| Crystal | Space group | System | lab value | Functional | Remark | Calculated min. direct gap [eV] |
|---|---|---|---|---|---|---|
| MgZnO2 | - | (010) film, about 11 Å thick ({10-10} on the underlying hexagonal axes), with Sn for the outermost Mg | - | HSE06@PBE | - | 3.247 |
| berndtite (tin disulfide) | No. 164 | two-dimensional crystal, 1-layer | bulk SnS2 (CdI2 type (C6), P-3m1): smallest direct gap = 2.88 eV (direct transition, optical absorption) | PBE0@PBE | - | 3.394 |
| Al2InAs2Sb | No. 44 | - | - | HSE06@PBE | - | 1.321 |
| (100)-oriented ordered In0.5Ga0.5Se0.5Te0.5 surface | No. 5 | 4.2 Å thick | - | HSE06@PBE | - | 2.145 |
| rhombohedral bismuth selenide | No. 166 | - | band gap = 0.2 eV (trigonal layered, optical measurement) | HSE06@PBE | - | 0.521 |
| (11-20)-oriented AuLaO2 surface | No. 166 | 5.8 Å thick | - | HSE03 | - | 2.891 |
| (0001)-oriented β-silicon nitride surface | - | 4.4 Å thick | bulk Si3N4 (c (cubic), Fd-3m): band gap = 4.8 eV | DFT (LDA) | - | 1.250 |
| AlN (aluminum nitride) | - | - | band gap = 5.9 eV (wurtzite, 300 K) | HSE06@PBE | - | 5.600 |
| β-gallium(II) sulfide | No. 194 | - | smallest direct gap = 3.05 eV (hexagonal) | PBE0@PBE | - | 3.274 |
| (11-20)-oriented Li4SrCTe surface | No. 160 | 4.3 Å thick | - | DFT-HSE06 | doubtful: the cells may differ in a second way, such as a distortion that only some of them made, so their differences needn't come from the stated change | 0.859 |
| BiSbSTe2 | No. 160 | two-dimensional crystal, 1-layer | - | HSE06@PBE | - | 1.541 |
| Si3H | - | sheet, with Br for the outermost H | - | DFT-HSE06 | - | 2.316 |
| Zn2CdS3 | Cmc21 | (100) surface, 11.9 Å film | - | HSE06@PBE | - | 3.275 |
| Ga2O3 (gallium oxide) | - | (0001)-oriented film, approximately 9 Å thick, with In on the outermost Ga sites | - | HSE06@PBE | - | 3.256 |
| KMo3S3 | P63/m | (0001) surface, 8.8 Å film | - | DFT-PBE | - | 0.167 |
| zircon (ZrSiO4) | - | (110) face, 4.7 Å thick | - | HSE06@PBE | - | 5.907 |
| GeSi3 | Cmcm | (110) surface, 12.7 Å film, hydrogen-capped | - | GLLB-SC | - | 1.550 |
| rock salt scandium nitride | No. 225 | - | smallest direct gap = 2.1 eV (rock-salt) | DFT-HSE06 | - | 2.018 |
| MgS (magnesium sulfide) | No. 186 | (10-10) face, 10.5 Å thick | - | HSE06@PBE | - | 1.368 |
| CuAlI4 | C2/m | sheet, 2 layers | - | DFT-PBE | - | 0.612 |
| (11-20)-oriented PdRb2C2 surface | No. 164 | 8.0 Å thick | bulk PdRb2C2 (P-3m1): smallest direct gap = 2.77 eV (powder, diffuse reflectance) | HSE06@PBE | - | 1.936 |
| (110)-oriented Pb3SSeTe surface | No. 107 | 9.3 Å thick | - | DFT (LDA) | - | 0.641 |
| Si2GeN4 | P21/m | (010) surface, 6.0 Å film | - | DFT-PBE | - | 1.533 |
| (0001)-oriented rhombohedral yttrium oxyfluoride surface | No. 166 | 18.8 Å thick | bulk YOF (R-3m): band gap = 7.2 eV (powder) | DFT (LDA) | - | 4.699 |